Calculated properties

LiLuS2 [No. 166] was studied in PET-OMat-S (machine-learned potential), where its energy of formation equals -1.87 eV per atom.

CoNi3Cu4 [No. 160] was studied in MACE-MPA-0 (machine-learned potential), where its volume equals 11.4 Å³ per atom.

PdPtAu7 [No. 162] was studied in EAM (force field), where its volume equals 16.5 Å³ per atom.

Within LDA, BaYRe4P4 [No. 123] (under 3 GPa pressure) is found to have a density of states within about 0.2 eV of the Fermi level of 0.556 states/eV per atom.

In the lab, unstrained CdSiP2 (chalcopyrite, I-42d) shows a hole mass of 0.7 m_e. Within LDA, cadmium silicon diphosphide chalcopyrite (+1.5% biaxial strain parallel to (001)) is found to have a hole mass (harmonic mean over directions) of 0.247 m_e.

GaSF [No. 156] was studied in QSGW, where its computed band gap equals 6.15 eV.

Pd3Si4 [No. 12] was studied in SevenNet-0 (machine-learned potential), where its volume equals 16.2 Å³ per atom.

Within SOGGA11, CdHg5SSe5 [No. 156] is found to have a volume of 31.8 Å³ per atom.

Ni3Sn4 [No. 12] was studied in r2SCAN+rVV10 (remark: doubtful: the average over energy may be far from the value at the Fermi level itself, and can even change the other way), where its density of states within about 0.2 eV of the Fermi level equals 0.388 states/eV per atom.

BiGaSO6 [P312] was studied in HSE06, where its volume equals 11.2 Å³ per atom.

In experiments on Tl2GeSe3 (P-1), a = 6.925, b = 6.934, c = 8.771 Å (X-ray diffraction, on the paper's own axes) and the density is 6.81 g/cm³ (triclinic, X-ray density). Tl2GeSe3 [No. 2] was studied in GGA-PBEsol, where its lattice constant a equals 6.810 Å, its lattice constant b equals 6.836 Å, its lattice constant c equals 8.683 Å, its density equals 7.053 g/cm³ and its mean distance to the nearest neighbour equals 2.599 Å.

Rh6CoCuGa8 [I4/mmm] was studied in GGA-PBEsol, where its volume equals 13.2 Å³ per atom.

Ag4Ba2SrCaBi4 [No. 12] was studied in SevenNet-0 (machine-learned potential), where its shear modulus (Hill average) equals 13.21 GPa, its Young's modulus (Hill average) equals 34.96 GPa, its Poisson's ratio (Hill average) equals 0.324, its longitudinal speed of sound in a polycrystal equals 2.632 km/s, its transverse speed of sound in a polycrystal equals 1.344 km/s and its elastic Debye temperature equals 141.8 K.

C10H6S2 [No. 2] (under 0.5 GPa pressure) was studied in r2SCAN+D3(BJ)-ATM (remark: doubtful), where its hole mass (harmonic mean over directions) equals 2.865 m_e.

Within r²SCAN, Ti3TaC3 [No. 63] (-1.6% biaxial strain parallel to (010)) is found to have a lattice constant a of 8.572 Å, a lattice constant b of 8.719 Å, a lattice constant c of 4.258 Å, a density of 7.527 g/cm³, a mean distance to the nearest neighbour of 2.103 Å and a shortest distance from Ta to its first shell of neighbours of 2.141 Å.

vanadium monoboride [No. 62] (with the lattice vectors of MnB) was studied in PBEsol+DMFT, where its largest lasting moment of a d shell in the paramagnet equals 0.000 μB, its largest instantaneous moment of a d shell equals 1.742 μB and its mass enhancement of the quasiparticles equals 1.151.

LiZrIrSi [F-43m] was studied in GGA-PBEsol, where its lattice constant a equals 6.154 Å, its density equals 9.075 g/cm³ and its mean distance to the nearest neighbour equals 2.665 Å.

Y2AuPd3 [P4mm] (+1.5% uniaxial strain along [100]) was studied in HSE06, where its volume equals 19.7 Å³ per atom.

Within r²SCAN, ordered Cs1.5K1.5As [No. 166] is found to have a lattice constant a of 7.181 Å, a lattice constant c of 27.80 Å, a density of 2.672 g/cm³ and a mean distance to the nearest neighbour of 3.458 Å.

Within PET-OMAD-S (machine-learned potential), CaPtGa6 [No. 123] (+0.5% biaxial strain parallel to (001)) is found to have a volume of 18.7 Å³ per atom.

Within rev-vdW-DF2, MgTi2C [No. 160] is found to have a density of states within about 0.2 eV of the Fermi level of 0.727 states/eV per atom and a mean Fermi velocity of 2.596 10⁵ m/s.

KBrI6 [No. 166] was studied in DD-RSH-CAM (remark: doubtful), where its extinction coefficient at 589 nm equals 0.000.

Within HSE06, AgCdAlTe3 [Cm] (-0.8% biaxial strain in the (001) plane) is found to have a computed band gap of 1.28 eV.

brownmillerite Sr2In2O5 [No. 46] (+1.6% biaxial strain parallel to (100)) was studied in PBE0, where its computed smallest direct gap equals 3.028 eV.